| compound | space group | functional | cell volume per atom [Å3/atom] | measured |
|---|---|---|---|---|
| CdCl<sub>2</sub> | R-3m, #166 | MACE-MPA-0 (a learned potential that was trained on PBE), at its own relaxed structure and not DFT's | 30 | volume = 24.94 Å³/atom (diffraction) |
| SmBiW2O9 | Pnma | rev-vdW-DF2 | 14 | volume = 14.09 Å³/atom (293 K, diffraction) |
| ZrIrSn | P-62c | SCAN | 19 | ZrIrSn (P-62m): volume = 18.88 Å³/atom (diffraction) |
| Pd<sub>2</sub>HfGa | Fm-3m, #225 | vdW-DF3-opt2 | 16 | - |
| skutterudite CoAs<sub>3</sub> | - | r2SCAN | 17 | volume = 17.26 Å³/atom (diffraction) |
| FeOCl | Pmmn, #59 | optB86b-vdW | 16 | volume = 16.47 Å³/atom (diffraction) |
| wakefieldite (CeVO<sub>4</sub>) | - | r²SCAN0 | 15 | volume = 14.73 Å³/atom (diffraction) |
| bcc Fe | - | revPBE | 12 | volume = 11.76 Å³/atom (298 K, diffraction) |